crystal, symmetry, system, functional, calculated min. direct gap [eV], experiment
Ba3HfTi2O9, "P4mm, #99", "-3% strain along the [001] axis, no transverse cell relaxation", r2SCANh, 3.082, -
3C-gallium phosphide, -, -, HSE06, 2.636, smallest direct gap = 2.9 eV (0 K)
SiGe, "R-3m, #166", -, revPBE, 0.361, -
B2AsSb, "P-4m2, #115", "ε_biax = +2% in the (001) plane, all other strains zero", r2SCAN, 0.949, -
wurtzite MgO, P63mc, -, WC, 3.393, MgO (Fm-3m): band gap = 7.8 eV (direct)
Y3InN4, "R-3m, #166", -2.4% axial strain in the [0001] direction, LDA, 1.401, -
ZrPCl, "P3m1, #156", biaxially strained by +0.8% in the (0001) plane, HSE06@PBE, 2.818, -
cubic SrHfO3, Pm-3m, -, PBE, 4.063, "SrHfO3 (Pnma): band gap = 6.1 eV (film, spectroscopic ellipsometry)"
magnesium hafnate, "P4mm, #99", at the lattice parameters of MgTiO3, SCAN, 3.193, -
GeZrSi2O8, "I-4m2, #119", at the lattice parameters of HfZrSi2O8, LDA, 0.876, -
MgCdZnO3, Cm, -, HSE06@PBE, 2.303, -
bismuth oxyselenide, "I4/mmm, #139", +1.5% axial strain in the [001] direction, GW (G0W0@PBE), 2.093, -
BaSrHfZrO6, "P4/nmm, #129", -, PBEsol, 3.360, -
alpha-lithium aluminate, "R-3m, #166", biaxially strained by +2% in the (0001) plane, GW (G0W0@PBE), 8.422, -
LiAlSn2O6, "R3, #146", biaxially strained by +2.4% in the (0001) plane, HSE06@PBE, 3.922, -
CuLaC2O6, "R-3, #148", -, GW (G0W0@PBE), 2.991, -
BaCaHf2O6, "I-42m, #121", at the lattice parameters of BaSrHf2O6, PBE, 3.986, -
TiSi7C8, "P3m1, #156", biaxially strained by -4.5% in the (0001) plane, PBE0, 2.857, -
lithium niobate, "C2/m, #12", "+1% strain along the [010] axis, no transverse cell relaxation", PBE0@PBE, 6.428, "unstrained LiNbO3 (R3c): smallest direct gap = 3.8 eV (single crystal, optical absorption)"
Sc2InGaO6, "R3, #146", -, HSE06+D3(BJ)-ATM, 5.583, -
HfZrO4, Cmmm, at 4 GPa, HSE06@PBE, 5.711, -
SrCd2Sb2, P-3m1, -, r2SCAN+rVV10, 0.420, -
CdZnSi2O6, R3, +4.5% biaxial strain in the (0001) plane, GW (G0W0@PBE), 4.385, -
SrPdF4, "I4/mcm, #140", -, revPBE, 0.956, -